GW (G₀W₀@PBE) run on CuAu-ordered GaP0.5As0.5, -0.5% uniaxial deformation along [001] finished: calculated lowest direct band-gap energy E_dir = 1.662 eV [expt.: GaP0.5As0.5 (alloy, F-43m): smallest direct gap = 2.04 eV (polycrystal, 1e+17 carriers per cm³, 300 K, electroreflectance)]
HSE06@PBE run on Al1 In1 O3 (R32) finished: calculated lowest direct band-gap energy E_dir = 4.198 eV
revPBE+D3(BJ) run on Al3 As1 P2 (P3m1), +0.8% (0001) biaxial strain finished: calculated lowest direct band-gap energy E_dir = 2.489 eV
PBEsol run on 2H-InCuO2 (P63/mmc), at 3 GPa finished: calculated lowest direct band-gap energy E_dir = 0.708 eV
HSE06+D3(BJ) run on Al4 S2 Se1 Te1 (P3m1) finished: calculated lowest direct band-gap energy E_dir = 1.917 eV
LDA run on alpha-SnO, +1.2% (001) biaxial strain finished: calculated lowest direct band-gap energy E_dir = 1.916 eV [expt.: unstrained SnO (P4/nmm): smallest direct gap = 2.5 eV]
HSE06 run on As1 La1 O3 (P2_1/m) finished: calculated lowest direct band-gap energy E_dir = 3.949 eV
PBE run on O6 Si2 Sn1 (C2), +2% uniaxial deformation along [100], cell otherwise fixed finished: calculated lowest direct band-gap energy E_dir = 3.770 eV
PBEsol run on O8 Si1 Sn1 Zn4 (F-43m), sheared by +3.6% between the [110] and [001] axes finished: calculated lowest direct band-gap energy E_dir = 1.354 eV
GLLB-SC run on ordered CdS0.75Se0.25 (P3m1), -1% (0001) biaxial strain finished: calculated lowest direct band-gap energy E_dir = 1.689 eV
GLLB-SC run on ordered Si0.375Ge0.625 (P-43m), +0.5% (001) biaxial strain finished: calculated lowest direct band-gap energy E_dir = 0.689 eV
rev-vdW-DF2 run on rutile HfO2 (P4_2/mnm) finished: calculated lowest direct band-gap energy E_dir = 3.959 eV [expt.: HfO2 (monoclinic, P21/c): smallest direct gap = 5.61 eV (powder, 300 K, diffuse reflectance)]
HSE06@PBE run on beta-GaN, +2.4% (110) biaxial strain finished: calculated lowest direct band-gap energy E_dir = 2.574 eV [expt.: unstrained GaN (zincblende, F-43m): band gap = 3.3 eV (0 K, direct)]
r2SCAN run on orthorhombic tridymite (SiO2) (C2221) finished: calculated lowest direct band-gap energy E_dir = 6.333 eV [expt.: SiO2 (P42/mnm): optical gap = 8.75 eV (single crystal, 290 K, optical absorption threshold)]
HSEsol run on ordered Sn0.5Ge0.5Se, freestanding sheet, +3.6% in-plane biaxial strain finished: calculated lowest direct band-gap energy E_dir = 1.826 eV
HSE06@PBE run on MgPbO2 (P4mm), on the lattice of MgSnO2 finished: calculated lowest direct band-gap energy E_dir = 2.913 eV
HSE06@PBE run on cubic perovskite LiBaF3, sheared by +3% between the [110] and [001] axes finished: calculated lowest direct band-gap energy E_dir = 8.825 eV [expt.: unstrained LiBaF3 (Pm-3m): band gap = 9.8 eV]
r2SCAN run on Be1 Cd4 Te8 Zn3 (Pm), +2% (100) biaxial strain finished: calculated lowest direct band-gap energy E_dir = 1.525 eV
HSE06 run on ordered Sn0.5Si0.5O2 (P2), -1.6% (100) biaxial strain finished: calculated lowest direct band-gap energy E_dir = 4.005 eV
HSE06 run on Br1 Cl1 Cs1 Tl1 (P4mm) finished: calculated lowest direct band-gap energy E_dir = 3.657 eV
r2SCAN+D3(BJ)-ATM run on hexagonal La2O3, +2% uniaxial deformation along [1-100], cell otherwise fixed finished: calculated lowest direct band-gap energy E_dir = 4.343 eV [expt.: La2O3 (C-form, Ia-3): optical gap = 5.6 eV (film, onset of strong absorption, UV absorption edge)]
PBE run on Al1 Cu2 Ga1 O4 (P-6m2) finished: calculated lowest direct band-gap energy E_dir = 1.799 eV
PBE0@PBE run on Cd1 Mg1 S4 Zn2 (P3m1), -0.75% uniaxial deformation along [11-20] finished: calculated lowest direct band-gap energy E_dir = 3.302 eV
HSE06@PBE run on Al3 S1 Se2 (Cm) finished: calculated lowest direct band-gap energy E_dir = 2.257 eV